At the PBE level, CsSrBr3 (space group P1, no. 1) shows a volume of 43.8 Å3/atom.
According to MACE-MPA-0 (machine-learned potential), CsZnAs3O6 (space group R3, no. 146) has an elastic constant C11 of 5.35 GPa, an elastic constant C12 of 7.91 GPa, an elastic constant C13 of 3.34 GPa, an elastic constant C33 of 73.74 GPa and an elastic constant C44 of 3.90 GPa.
At the r2SCAN level, Ni4GeSi (space group Pmmn, no. 59) shows a volume of 11.1 Å3/atom.
According to SevenNet-l3i5 (machine-learned potential), In4SbN3 (space group P-43m, no. 215) has a volume of 20.1 Å3/atom.
At the r2SCAN level, a sheet of Nb2Se3S (+2.25% biaxial strain in its plane) shows an electronic DOS in a window of about ±0.2 eV centered on the Fermi energy of 0.729 states/eV per atom.
At the MACE-MPA-0 (machine-learned potential) level, CdZn3Te4 (space group R3m) shows a volume of 31.5 Å3/atom.
According to PBE, SnSi2O6 (space group C2, no. 5) (remark: doubtful) has a hole effective mass mh* harmonically averaged over directions of 3.143 m₀.
When Hg6Si2O7 (C2/m) is measured, a = 11.725, b = 7.698, c = 5.967 Å (Guinier X-ray powder diffraction, on the paper's own axes). When unstrained Hg6Si2O7 (edgarbaileyite, C2/m) is measured, the density is 9.11 g/cm³ (calculated from cell data, X-ray cell). At the PBEsol level, edgarbaileyite (Hg6Si2O7) (+0.5% uniaxial deformation along [010]) shows a length of lattice vector a of 11.78 angstrom, a unit cell dimension b of 7.656 angstrom, a cell length c of 6.021 angstrom, a mass density of 9.000 g cm⁻³, a mean nearest-neighbor separation of 1.838 angstrom and a shortest Si nearest-neighbour distance of 1.624 angstrom.
At the AM05 level, MgCuSe2 (space group P3m1, no. 156) shows a volume of 23.1 Å3/atom.
According to revTPSS, Pt3PdGeSi3 (space group Pm) (remark: doubtful: it includes the strain energy of another functional's geometry) has a formation energy per atom of -0.63 eV/atom.
In the lab, unstrained MnGeO3 (R-3) shows an ordered moment of 4.6 μB (for Mn, 4.2 K, time-of-flight neutron powder diffraction). At the PBE level, ilmenite-type MnGeO3 (+1% uniaxial deformation along [0001]) shows a highest spin magnetic moment among all atomic sites of 4.762 Bohr magnetons.
According to SCAN, ScAl3N4 (space group Cm) has an electron effective mass of 0.32 m₀.
According to SevenNet-l3i5 (machine-learned potential), WSnS2Te2 (space group Imm2, no. 44) (remark: doubtful: it relaxed to a cell whose proportions differ from the given one's by over 8%) has a formation energy per atom of -0.31 eV/atom.
According to rev-vdW-DF2, Ta2TiC3 (space group P-3m1, no. 164) ([0001] axis strained by -3.6%, remaining dimensions unchanged) has a theoretical electronic band gap of 0.00 eV.
According to PBE, a 2D sheet of LiBiCl4 has an electron effective mass of 0.51 m₀.
According to GFN1-xTB (tight binding), W4SSe6Te (space group Cm, no. 8) has a hole effective mass mh* harmonically averaged over directions of 0.869 m₀.